DFT results

| Crystal | Symmetry | Case | measured | Method | Remark | Result |
|---|---|---|---|---|---|---|
| AuCs2I | No. 123 | - | - | SevenNet-l3i5 (machine-learned potential) | - | lowest q = 0 optical phonon frequency ν_opt (minus sign if imaginary) 24.47 cm-1 |
| BiScSb2Se2Te4 | No. 6 | (010) plane strained biaxially by +1% | - | PET-MAD-S 1.6+D3(BJ) (machine-learned potential) | - | mean atomic volume 31.1 A^3/atom |
| Pt2Nb | No. 227 | with the lattice vectors of NbCo2 | - | GGA-PBEsol | - | calculated bandgap energy 0.00 eV |
| CuLi2As | No. 216 | - | - | r²SCAN | - | CBM effective mass 0.12 mₑ |
| Ga2InSi | No. 47 | - | - | r²SCAN | - | mean atomic volume 19.6 A^3/atom |
| Rb5CsOTe2 | No. 8 | - | - | r2SCAN+D3(BJ)-ATM | - | mean high-frequency relative permittivity 3.792; zero-frequency electronic refractive index (directional average) 1.947 |
| BiScS3 | No. 161 | +0.8% [1-100] uniaxial strain | - | rVV10 | - | calculated minimum vertical band gap 1.623 eV |
| AgTiB | No. 63 | (100) plane strained biaxially by +1.2% | - | r²SCAN | - | lowest q = 0 optical phonon frequency ν_opt (minus sign if imaginary) 139.8 cm-1 |
| HgAg2SiSe4 | No. 31 | - | - | DFT-LDA | doubtful: it includes the strain energy of another functional's geometry | E_form -0.20 eV/atom |
| NbLi3O4 | No. 121 | - | NbLi3O4 (C2/m): volume = 9.39 Å³/atom (20 K, diffraction) | HSE | - | mean atomic volume 11.4 A^3/atom |
| Al4GeSb2Te | I-42m | - | - | HISS+SOC | - | bulk modulus K 59 GPa |
| GaCo2Y3 | No. 123 | (001) plane strained biaxially by -2.25% | - | HSE03 | - | calculated bandgap energy 0.00 eV |
| CuAgIn2S2Se2 | P1 | - | - | AM05 | doubtful: the gap is so narrow that the bands may be crossed or inverted | calculated bandgap energy 0.03 eV |
| Cu2NaPSe4 | No. 121 | - | - | r2SCANh | - | calculated minimum vertical band gap 2.066 eV |
| In2Ga2P3As | Cmm2 | - | - | HSE | - | mean atomic volume 23.6 A^3/atom |
| KLiTe | P4/nmm | - | - | optB88-vdW | doubtful | hole effective mass mh* harmonically averaged over directions 0.640 mₑ |
| MgPb4S5 | No. 166 | under 2 GPa | - | HISS | without LO-TO splitting | highest Γ-point phonon frequency 305 cm-1 |
| InCaSrNaBr6 | No. 146 | - | - | HSE | - | CBM effective mass 0.81 mₑ |
| In2AgCuSe2Te2 | No. 1 | sheared by +0.75% between the [010] and [100] axes | - | GGA-PBEsol | - | calculated bandgap energy 0.00 eV |
| Cu2ZnSnS4 | P-42m | -1.2% biaxial strain in the (001) plane | - | r²SCAN | - | energy relative to the unstrained structure 1.604 meV/atom; average in-plane stress (tensile positive) -1.106 GPa |
| SnGe4Pb7 | No. 156 | - | - | r2SCAN+SOC | - | E_form 0.26 eV/atom |
| KRbS5 | No. 8 | - | - | GGA-PBEsol | doubtful | hole effective mass mh* harmonically averaged over directions 2.389 mₑ |
| Ni2CoSi6 | No. 164 | - | - | GGA-PBEsol | - | mean atomic volume 12.7 A^3/atom |
| Sc3AsS2Se4 | No. 8 | - | - | MACE-MPA-0+D3(BJ) (machine-learned potential) | - | E_form -1.41 eV/atom |
| IrW3 | No. 223 | - | - | r2SCAN-L | - | density of states within about 0.2 eV of the Fermi energy 0.972 states/eV per atom |
| InPt2Ba | No. 166 | - | - | r²SCAN | doubtful | ωp ∥ c 2.106 eV; ρ0 × λ (∥ c) 65.43 10⁻¹⁶ Ω m² |
| Ca2SnO4 | Pbam | at 9 GPa | - | r²SCAN | - | longest Ca bond length in the first coordination shell 2.708 Å; volume strain εV -5.829 % |
| V3Mo2Rh | P4/mmm | on the lattice of Ta3Mo2Rh | - | r²SCAN | - | ρ0 × λ (∥ c) 22.58 10⁻¹⁶ Ω m² |
| Tl2CaTe4 | No. 66 | - | - | HSE | - | calculated minimum vertical band gap 0.638 eV |
| Ga2AgNi2 | No. 164 | with the lattice vectors of Pt2AgGa2 | - | PET-OMat-S (machine-learned potential) | without LO-TO splitting | highest Γ-point phonon frequency 158 cm-1 |
| Hf2SnS2Se4 | P3m1 | -1% uniaxial strain along [11-20] | - | rVV10 | - | calculated bandgap energy 0.26 eV |
| AgLi2PS4 | I-42m | +4.5% shear strain between [100] and [001] | - | M06-2X | - | calculated bandgap energy 5.62 eV |